Computed values

At the HSE06@PBE level, Br4CsKPd [Pmmm, #47] shows a computed E_g^dir of 2.685 eV.
At the GGA-PBEsol level, an ultrathin sheet of Al2SSe (both in-plane lattice constants changed by +3%) shows a computed E_g^dir of 1.959 eV.
According to HSE06@PBE, O2SSeSr2 [Cc, #9] ((001) biaxial strain, ε_∥ = +3%, ε_⊥ = 0) has a computed E_g^dir of 2.449 eV.
At the mBJ level, monoclinic silver orthovanadate shows a computed E_g^dir of 2.074 eV.
According to GGA-PBEsol, CaCdMg2S4 [Cm, #8] has a computed E_g^dir of 2.550 eV.
According to GGA-PBEsol, CaPb3S2Se2 [R-3m, #166] has a computed E_g^dir of 0.614 eV.
At the GLLB-SC level, MgO2Zn [P3m1, #156] (ε_biax = +2% in the (0001) plane) shows a computed E_g^dir of 3.823 eV. Experimentally, MgO2Zn (alloy, P63mc) has a band gap of 4.5 eV (film).
According to HSE06, tetragonal perovskite barium titanate (ε_biax = -2% in the (001) plane) has a computed E_g^dir of 3.963 eV. Measurements on unstrained BaTiO3 (P4mm) find a smallest direct gap of 3.05 eV (298 K, optical absorption).
According to GW (G0W0@PBE), layered hexagonal aluminum nitride (input structure in space group P63/mmc) has a computed E_g^dir of 4.576 eV. Measurements on AlN (F-43m) find a smallest direct gap of 5.93 eV (film, spectroscopic ellipsometry).
According to PBE+rVV10L, GaInN3Y [P3m1, #156] (same cell size and shape as YScInN3) has a computed E_g^dir of 0.928 eV.
At the HSE06@PBE level, LiS3Sb [R3c, #161] shows a computed E_g^dir of 1.107 eV.
At the GW (G0W0@PBE) level, 4H-silicon carbide [P6_3mc, #186] (ε_biax = -0.8% in the (0001) plane) shows a computed E_g^dir of 4.254 eV. Experimentally, unstrained SiC (cubic, F-43m) has a smallest direct gap of 6.0 eV (300 K).
According to GGA-PBE, Mg2TiO4 [P4122] (-3% biaxial strain in the (001) plane) has a computed E_g^dir of 3.585 eV.
According to HSEsol, Cl4CuSc [P2/m, #10] (same cell size and shape as CuInCl4) has a computed E_g^dir of 2.157 eV.
At the HSE06@PBE level, CsSrCl3 [P1] shows a computed E_g^dir of 6.456 eV.
At the HSE06@PBE level, HfZr2GeO8 [Cm] shows a computed E_g^dir of 5.459 eV.